Simulation summary

Q: What does B3LYP give for Cs2ZnGe3S8 (#14) (remark: it relaxed far from the starting structure)?
A: The calculated band gap is 3.66 eV.
In experiments on Cs2ZnGe3S8 (phase not stated), the band gap is 3.32 eV.

Task: estimate the vdW-DF-cx result for LaTi2Al20 (#227).
Answer: ΔHf -0.26 eV atom⁻¹

Q: What does mTASK give for Pd(IO3)2 (Pbca) (on the r2SCAN+rVV10 structure)?
A: The calculated band gap is 1.75 eV.

Task: estimate the r2SCAN+D4 result for NaCl-type stannous telluride.
Answer: mean atomic volume 31.9 Å^3/atom
As measured, it has a volume of 31.55 Å³/atom (diffraction).

Task: estimate the r2SCAN+D3 result for gamma-copper monochloride.
Answer: ΔHf -0.55 eV atom⁻¹
When it is measured, the formation enthalpy is -137.2 kJ/mol (nantokite, 298 K).

Q: What does BEEF-vdW give for ScF3 (Pm-3m)?
A: The cell length a is 4.085 Å.
In the lab, it shows a = 4.01 Å (cubic, A-site-vacant perovskite).

Task: estimate the DFT-r2SCAN result for trimolybdenum heptaantimonide (Mo3Sb7) (#229).
Answer: longitudinal elastic wave velocity 4.73 km s⁻¹, shear wave velocity 2.57 km s⁻¹ and θD 303 K
As measured, Mo3Sb7 (Im-3m) has a Debye temperature of 283 K (polycrystal, calorimetric, relaxation calorimetry).

Q: What does optB88-vdW give for GdAg2 (#139) (remark: in its own antiferromagnetic order)?
A: The net magnetization is 0.00 Bohr magnetons per atom.

Q: What does revTPSS give for Cr5B3 (#140)?
A: The spin moment at the Cr site is 0.00 μB.

Q: What does RPBE give for LaRh (#63)?
A: The mean atomic volume is 24.6 Å^3/atom.

Q: What does BLYP give for powellite (calcium molybdenum oxide)?
A: The ΔHf is -2.72 eV atom⁻¹.
When CaMoO4 (I41/a) is measured, the formation enthalpy is -369.5 kcal/mol, or -2.671 eV/atom (298 K).

Q: What does DFT-r2SCAN give for rocksalt lead monosulfide?
A: The ΔHf is -0.67 eV atom⁻¹.
In the lab, it shows a formation enthalpy of -100.4 kJ/mol (298 K).

Q: What does vdW-DF2 give for Co2VGa (#225)?
A: The mean atomic volume is 12.8 Å^3/atom.
In experiments on it, the volume is 12.08 Å³/atom (diffraction).

Q: What does PBE+D3 give for L21 Mn2VGa?
A: The ΔHf is -0.27 eV atom⁻¹.

Task: estimate the SCAN result for CdSb-type zinc monoantimonide.
Answer: ΔHf -0.02 eV atom⁻¹
Experiment gives it a formation enthalpy of -3.6 kcal/mol, or -0.0781 eV/atom (298 K).

Task: estimate the r2SCAN0 result for Li2In2GeSe6 (#9) (on the r2SCAN+rVV10 structure).
Answer: calculated band gap 3.05 eV
In the lab, it shows a band gap of 2.3 eV (powder).

Q: What does revPBE+D3 give for Co2B (I4/mcm)?
A: The net magnetization is 0.64 Bohr magnetons per atom.
Measurements on Co2B (I4/mcm) find a net moment of 0.54 μB/atom (at a low temperature, by magnetometry, on a single crystal).

Task: estimate the LAK result for B2 YAu (#221).
Answer: cell length a 3.644 Å
Measurements on it find a = 3.559 Å (CsCl type, 298 K).

Q: What does revPBE+D3 give for defect stannite HgIn2Te4?
A: The elastic stiffness coefficient c33 is 41.8 GPa, the elastic stiffness coefficient c44 is 20.8 GPa and the elastic stiffness coefficient c66 is 26.2 GPa.
When HgIn2Te4 (I-42m) is measured, the C33 is 44.7 GPa (defect stannite, single crystal, 77 K, ultrasonic), the C44 is 21.4 GPa (defect stannite, single crystal, 77 K, ultrasonic) and the C66 is 24.1 GPa (defect stannite, single crystal, 77 K, ultrasonic).

Q: What does rVV10 give for GdRh2Si2 (#139)?
A: The mean atomic volume is 16.9 Å^3/atom.

Q: What does vdW-DF2 give for δ-titanium(II) hydride (#225)?
A: The cell length a is 4.512 Å.
As measured, it has a = 4.43 Å (δ hydride, face-centered cubic, stoichiometry close to TiH2).

Task: estimate the DFT-HSE06 result for magnesium ferrite (MgFe2O4) (#74).
Answer: NAC-corrected ω_max at Γ 737 cm-1

Q: What does PBE+D3 give for Sr2Bi2O5 (#62)?
A: The ΔHf is -2.04 eV atom⁻¹.

Task: estimate the HSEsol result for manganese tungsten oxide (MnWO4) (#13) (remark: in its own antiferromagnetic order).
Answer: net magnetization 0.00 Bohr magnetons per atom